{"compound": "orthorhombic Li2Ga2SeTe3", "space_group": "Fmm2, orthorhombic", "system": "P = 4.5 GPa", "method": "PBE", "cell volume per atom [Å3/atom]": 22.7}
{"compound": "magnesium aluminate spinel", "system": "P = 1.5 GPa", "method": "PBEsol+D3(BJ)", "calculated bandgap [eV]": 5.30}
{"compound": "rhombohedral zirconium tungsten carbide Zr4WC5", "space_group": "R-3m, rhombohedral", "system": "+1% isotropic strain within the (0001) plane", "method": "r²SCAN", "near-Fermi-level density of states (DOS, window half-width ≈ 0.2 eV) [states/eV per atom]": 0.214, "total energy per atom referenced to zero strain [meV atom⁻¹]": 3.884, "average in-plane stress (σ_xx + σ_yy)/2 (tensile > 0) [GPa]": 5.047}
{"compound": "orthorhombic magnesium cadmium tungsten selenide Mg2CdWSe6", "space_group": "Imm2, orthorhombic", "method": "PBEsol", "cell volume per atom [Å3/atom]": 29.8}
{"compound": "orthorhombic intermetallic MgW", "space_group": "Cmmm, orthorhombic", "method": "PBEsol", "longest center-to-vertex distance in the Mg coordination polyhedron [angstrom]": 3.355}
{"compound": "alpha-tin monoxide", "space_group": "P4/nmm, tetragonal", "system": "-3.6% (001) biaxial strain, out-of-plane dimension fixed", "method": "PBE+D3(BJ)", "mean nearest-neighbor separation [angstrom]": 2.208, "d_min(O–first shell) [angstrom]": 2.208, "longest center-to-vertex distance in the O coordination polyhedron [angstrom]": 2.208}
{"compound": "Mg2Zn3CdO6", "space_group": "Cm", "system": "-1.5% uniaxial strain along [010]", "method": "SevenNet-0+D3(BJ) (machine-learned potential)", "total energy per atom referenced to zero strain [meV atom⁻¹]": 0.922, "uniaxial stress (tension positive) [GPa]": -1.548}
{"compound": "tetragonal magnesium lead selenide Mg2Pb3Se5", "space_group": "I4/mmm, tetragonal", "system": "+1.6% uniaxial strain parallel to [100]", "method": "PBE", "unit-cell edge length c [angstrom]": 29.38, "theoretical density [g/cm^3]": 6.529, "mean nearest-neighbor separation [angstrom]": 2.796, "d_min(Mg–first shell) [angstrom]": 2.633, "longest center-to-vertex distance in the Mg coordination polyhedron [angstrom]": 3.039, "average transverse strain [%]": -0.450}
{"compound": "Li2NiMn3O8", "space_group": "R-3m", "method": "HSE06", "remark": "not the ground state", "magnetization M [μB/atom]": 0.79, "experimental value": "LiNi0.5Mn1.5O4 (cation-ordered cubic spinel, P4332): saturation moment per atom 0.4571 μB (powder, 2 K, VSM magnetization isotherm)"}
{"compound": "orthorhombic vanadium cobalt nickel carbide V3Co2Ni2C7", "space_group": "Cmcm, orthorhombic", "method": "PBE", "lattice parameter a [angstrom]": 3.587, "b lattice parameter [angstrom]": 17.01, "unit-cell edge length c [angstrom]": 7.829}
{"compound": "orthorhombic Cu6SbAsSe8", "space_group": "Amm2, orthorhombic", "system": "+1.5% isotropic strain within the (001) plane", "method": "optB88-vdW", "calculated bandgap [eV]": 0.00}
{"compound": "ZrSnSe4", "space_group": "Imma", "system": "+2% biaxial strain in the (100) plane", "method": "PBEsol", "near-Fermi-level density of states (DOS, window half-width ≈ 0.4 eV) [states/eV per atom]": 0.315}